First-principles data

We ran DFT (PBE) on AlGa₂PAs₂ [#44] (remark: doubtful) and found that its average high-frequency dielectric constant is 11.80 and its polarization-averaged long-wavelength refractive index is 3.436. We ran PBE+D3(BJ) on a sheet of BiSbS3 [R3m] (2 layers) and found that its cleavage energy is 0.35 J/m^2. We ran DFT (PBEsol) on a F substitutional on O (site 1 of 3) in Te₂GeO₆ [#14] (F doping level: 8.33%) and found that its unit-cell parameter a is 5.243 Å, its unit-cell parameter b is 7.314 Å and its average distance from the dopant site to its 2 nearest neighbors is 2.222 Å. Measurements on InP (F-43m) find an ionisation energy of 5.7 eV (photoemission threshold). We ran DFT-LDA on the (101̄0) facet of WZ indium phosphide (14.2 Å thin film) and found that its ionization potential is 5.28 eV. Experiment gives Al1.5Ga0.5O3 (alloy, R-3c) a band gap of 7.88 eV (film, XPS energy-loss onset). When ordered Al₁.₅Ga₀.₅O₃ [#146] is calculated with r2SCAN meta-GGA, the calculated widest DOS gap near the Fermi level EF is 5.646 eV and the calculated gap between the highest occupied and lowest unoccupied levels is 5.646 eV. We ran PBE+D3(BJ) on BiSbTe₃ [#11] and found that its calculated direct band gap is 0.147 eV. When Ge₅SSe₂Te₂ [#8] is calculated with DFT (PBEsol), the unit-cell parameter a is 28.54 Å, the unit-cell parameter b is 3.991 Å, the cell length c is 4.127 Å, the density ρ is 5.743 g cm⁻³, the average nearest-neighbor distance ⟨dNN⟩ is 2.662 Å and the conventional unit cell angle β is 96.11 deg. When the (100) facet of hafnium oxide [#137] (5.3 Å thin film) is calculated with DFT (PBE) (remark: doubtful: it includes the strain energy of another functional's geometry), the surface formation energy is 1.84 J/m^2. When a neutral Cu vacancy (site 1 of 2) in Ti-Rh-Cu-Al compound TiRhCu₂Al₈ [#89] (vs. pure elements, 24 atoms/cell) is calculated with DFT (PBEsol), the formation energy is 1.57 eV. We ran PET-OMAD-S (machine-learned potential) on TiNbC₂ (titanium niobium carbide) [#166] and found that its formation energy per atom is -0.82 eV per atom. In experiments on NaInTe2 (I4/mcm), a = 8.33, c = 7.27 Å. When NaInTe₂ (sodium indium telluride) [#140] is calculated with r2SCAN meta-GGA, the unit-cell parameter a is 8.369 Å, the cell length c is 7.251 Å, the density ρ is 5.140 g cm⁻³, the average nearest-neighbor distance ⟨dNN⟩ is 3.010 Å and the average distance from Na to its 10 nearest neighbors is 3.572 Å. We ran r2SCAN meta-GGA on a neutral S-on-Se antisite (next to 3 Nb) in NbSn2S4Se2 [P3m1] (36-atom cell) and found that its DOS within ~0.4 eV of EF is 0.234 states/eV per atom. When the Ti-Re-Ru compound Ti₂ReRu [#225] is calculated with DFT (PBE), the unit-cell parameter a is 6.200 Å. We ran DFT-LDA on cesium tin(IV) iodide [#225] (remark: doubtful: it includes the strain energy of another functional's geometry) and found that its formation energy per atom is -1.22 eV per atom. When the (100) facet of ordered Sn₀.₅Si₀.₅O₂ [#31] (7.4 Å thin film) is calculated with HSE06@PBE, the conduction band minimum below the vacuum level is 5.64 eV. We ran DFT (PBE) on a (110) thin film of Ru-Fe compound RuFe (roughly 8 Å in thickness, outermost Ru sites occupied by Rh) and found that its net magnetic moment μ is 1.80 μB/atom. When the (010) surface of PdCuSn2 [Pnnm] (3.5 Å film) is calculated with DFT (PBE) (remark: doubtful), the DOS within ~0.2 eV of EF is 0.493 states/eV per atom. When the (010) facet of HfZrTiN₃ (hafnium zirconium titanium nitride) [#44] (6.7 Å thin film) is calculated with r2SCAN meta-GGA, the surface formation energy is 1.55 J/m^2. When a La substitutional on Th in Th-Pt compound ThPt₂ [#227] (substituted fraction x = 1/8) is calculated with PET-OMat-S (machine-learned potential), the energy of substitution is -0.32 eV. When a sheet of SnCuO2 [P4mm] (2 layers) is calculated with PBE+D3(BJ) (remark: doubtful), the DOS within ~0.2 eV of EF is 0.306 states/eV per atom. We ran DFT (PBE) on the (001) surface of Hf2TiC3 [Immm] (19.1 Å film) and found that its work function φ is 3.41 eV. We ran PBE+D3(BJ) on a neutral Cu interstitial in Ga4Se3S [P3m1] (32-atom cell, from the pure elements) and found that its formation energy is 1.99 eV. In experiments on bulk MgSiN2 (wurtzite-type superstructure, orthorhombic, Pna21), the band gap is 5.6 eV (powder, X-ray absorption and emission spectroscopy). We ran HSE06@PBE on the (010) facet of orthorhombic magnesium silicon nitride (16.2 Å thin film) and found that its calculated band gap Eg is 4.29 eV. When the (100) surface of Li2GeO3 [Cmc21] (4.8 Å film) is calculated with WC (remark: doubtful: it includes the strain energy of another functional's geometry), the surface formation energy is 0.69 J/m^2.